Task: estimate the r2SCAN result for stishovite (silicon(IV) oxide).
Answer: V/N 7.8 A^3/atom
When it is measured, the volume is 7.77 Å³/atom (diffraction).